Calculated properties

Crystal & Symmetry & Case & Method & Remark & Result & experimental value \\
\hline
BN & No. 216 & biaxially strained by -1.5% in the (001) plane & GFN1-xTB (tight binding) & without LO-TO splitting & top zone-centre optical mode 1036 cm⁻¹ & unstrained BN (zinc blende (cubic), F-43m): highest zone-centre phonon 1056 cm⁻¹ (Raman scattering) \\
NaCl-type ScS & - & ε_[001] = +0.8%, uniaxial & DFT (PBEsol) & - & basal-plane resistivity due to electron-phonon scattering at room temperature 28.27 μΩ-cm; phonon-limited resistivity along the c axis at room temperature 31.79 μΩ-cm; λ 0.819; electronic MFP λ$_e$ (T = 300 K) 2.981 nm & unstrained ScS (Fm-3m): resistivity 20 μΩ cm (300 K); unstrained ScS (rocksalt, Fm-3m): electron–phonon coupling constant 0.61 (ceramic, by McMillan's formula, specific heat with McMillan formula) \\
ScCuSn & No. 216 & - & DFT-LDA & - & C$_{44}$ 64.79 GPa; isotropic Poisson ratio (VRH) 0.248; polycrystalline longitudinal sound velocity 5.318 km/s; aggregate shear-wave velocity V$_S$ 3.078 km/s; Θ$_D$ (elastic) 383.6 K & - \\
YScGaN3 & P3m1 & - & DFT (PBEsol) & - & mean atomic volume 11.6 Å³/atom & - \\